Computed values

| Crystal | Symmetry | System | Method | Remark | Result | measured |
|---|---|---|---|---|---|---|
| Lu3As2Se | P-3m1 | - | r²SCAN | - | E_f -1.80 eV per atom | - |
| stannite Cu2HgSnSe4 | I-42m | -1% biaxial strain in the (001) plane | PET-OMat-S (machine-learned potential) | - | average volume per atom 25.3 Å^3/atom | unstrained Cu2HgSnSe4 (I-42m): volume 24.25 Å³/atom (diffraction) |
| Cu3Se2 | R32 | - | optB86b-vdW | - | average DOS within approximately ±0.2 eV of the Fermi level 0.827 states/eV per atom | - |
| ordered Sn0.4Si0.2Ge0.4 | R3m | (0001)-plane biaxial strain: +1.2% | GGA-PBEsol | - | average volume per atom 27.2 Å^3/atom | - |
| Na2AlBO4 | I-4 | - | GGA-PBEsol | - | average volume per atom 10.4 Å^3/atom | - |
| scheelite-type YVO4 | I41/a | -3% uniaxial strain along [001] | HSE | - | calculated VBM–CBM gap 4.47 eV | unstrained YVO4 (I41/amd): band gap 3.8 eV |
| V2Sn3S10 | C2/m | with the lattice vectors of V2Sn3Se10 | HSEsol | - | calculated Eg^dir 0.581 eV | - |
| Mg4La4Al3CdIn4 | P-43m | - | GGA-PBEsol | without LO-TO splitting | maximum zone-center phonon frequency (no LO-TO splitting) 213 cm⁻¹ | - |
| SrMnWO6 | P312 | - | ωB97X | - | magnetization M 0.33 μB/atom | - |
| Ba2SrO3 | C2/m | C2 order | r²SCAN | - | configurational energy (Immm ordering taken as zero) -0.677 meV/atom | - |
| Mo4W5 | C2/m | - | PET-OMat-S (machine-learned potential) | - | average volume per atom 16.0 Å^3/atom | - |
| KCd2Mg2As3 | R-3m | - | vdW-DF-cx | - | E_f -0.44 eV per atom | - |
| Tl2PbSe3 | P-1 | with the lattice vectors of Tl2GeSe3 | optB88-vdW | - | average DOS within approximately ±0.4 eV of the Fermi level 0.280 states/eV per atom | - |
| Ba6Ni5Se15 | R32 | - | GGA-PBEsol | - | average DOS within approximately ±0.4 eV of the Fermi level 0.648 states/eV per atom | - |
| beryllium peroxide (BeO2) | Pa-3 | - | HSE12s | - | calculated VBM–CBM gap 7.43 eV | - |
| Rb2AgHoF6 | I4/m | - | r²SCAN+SOC | - | magnetization M 0.40 μB/atom | - |